{"compound": "Cs2CuNbSe4", "space_group": "Fddd", "system": "on the r2SCAN+rVV10 structure", "method": "mBJ", "calculated least direct gap [eV]": 2.20}
{"compound": "cubic BaO6SrTi2", "space_group": "Fm-3m", "method": "MS2", "lattice constant a [Å]": 7.896}
{"compound": "rhombohedral CsIO3", "space_group": "R3m", "system": "at the r²SCAN equilibrium geometry", "experimental value": "band gap 4.2 eV (powder)", "method": "r²SCAN0", "calculated band gap [eV]": 5.3}
{"compound": "orthorhombic LuPrSe3", "space_group": "Cmcm", "system": "after r2SCAN+rVV10 structural relaxation", "experimental value": "optical gap 1.56 eV (at an unstated temperature, by diffuse reflectance)", "method": "r²SCANh", "remark": "4f levels left out", "calculated band gap [eV]": 1.2}